{"formula": "Ni2CuB", "sg": "Pnma", "xc": "r²SCAN", "crystal density [g/cc]": 8.44, "cohesive energy [eV per atom]": 5.01, "electronic density of states at the Fermi level N(EF) [per eV per atom]": 0.512}
{"formula": "orthorhombic Cs1 La1 Te3 Zn1", "sg": "Cmcm", "xc": "r²SCAN", "mean atomic volume [Å3/atom]": 39.7, "measured": "volume 37.97 Å³/atom (153 K, diffraction)"}
{"formula": "monoclinic Ca5 N6 Si2", "sg": "C2/c", "xc": "HSE06", "lattice thermal conductivity κa at 300 K (Boltzmann transport, HSE06 hybrid functional) [W m-1 K-1]": 2.66, "HSE06 phonon thermal conductivity in the b direction at 300 K from Boltzmann transport theory [W m-1 K-1]": 2.14, "lattice thermal cond. κ_latt ∥ c (T = 300 K, HSE06, Boltzmann eq.) [W m-1 K-1]": 2.11, "Λ at κ_cum/κL = 0.5 (HSE06 phonon BTE, 300 K) [nm]": 3.3, "orientation-averaged phonon thermal conductivity at 300 K excluding phonon-isotope scattering (BTE with the HSE06 hybrid functional) [W m-1 K-1]": 2.31, "four-phonon scattering fraction for heat-carrying phonons at 300 K (BTE, HSE06) [%]": 18.8}
{"formula": "tetragonal Ag1 In1 S4 Zn2", "sg": "I-4", "case": "carriers: electrons", "xc": "PBEsol, with the gap widened to HSE06's", "optical dielectric constant ε∞ with the gap opened to match HSE06": 5.7, "static dielectric constant with the band gap corrected to the HSE06 value": 9.3}
{"formula": "orthorhombic Cd1 Cl1 Sb1 Se2", "sg": "Pnma", "xc": "r2SCAN+rVV10", "theoretical band gap Eg [eV]": 1.69}
{"formula": "orthorhombic magnesium silicon nitride", "sg": "Pna21", "case": "temperature: 300, grain: 1000", "xc": "PBEsol", "c-axis lattice thermal conductivity at 300 K (BTE, PBEsol) [W m-1 K-1]": 54.36, "measured": "thermal conductivity 21.9 W/(m K) (ceramic)"}
{"formula": "tetragonal Ag1 Ga1 S4 Zn2", "sg": "I-42m", "case": "(001) facet", "xc": "r²SCAN", "surface formation energy [J/m2]": 0.63}
{"formula": "monoclinic In4 Mg7 Pr3", "sg": "C2/m", "case": "(100) facet", "xc": "r2SCAN+rVV10", "workfunction [eV]": 3.15}